B3 beryllium telluride, -1.5% [110] uniaxial strain by PET-OMat-S (machine-learned potential) => mean atomic volume 22.5 Å3/atom
Al2SSe2 (space group Cc), +1% biaxial strain in the (010) plane by r2SCAN meta-GGA => mean atomic volume 24.7 Å3/atom
Ca2GdO3 (space group P-3m1) by MACE-MPA-0 (machine-learned potential) (remark: not the ground state) => mean atomic volume 14.8 Å3/atom
rhombohedral GaAl<sub>4</sub>CuO<sub>8</sub> (space group No. 160) by HSEsol => mean atomic volume 9.2 Å3/atom
trigonal TlCdCsCl<sub>6</sub> (space group No. 149), -0.75% biaxial strain parallel to (0001) by r2SCAN+rVV10 => mean atomic volume 33.7 Å3/atom
rhombohedral B<sub>5</sub>P<sub>3</sub>Sb<sub>2</sub> (space group No. 160), +1% biaxial strain parallel to (0001) by r2SCAN meta-GGA => mean atomic volume 14.4 Å3/atom
chalcopyrite AgTlSe2 (space group I-42d) by PET-OMAD-S (machine-learned potential) => mean atomic volume 28.4 Å3/atom; vs expt.: AgTlSe2 (P-31m): volume 28.01 Å³/atom (diffraction)
Pb3Sn2S2Se3 (space group R3m), -0.5% biaxial strain in the (11-20) plane by rev-vdW-DF2 => mean atomic volume 28.2 Å3/atom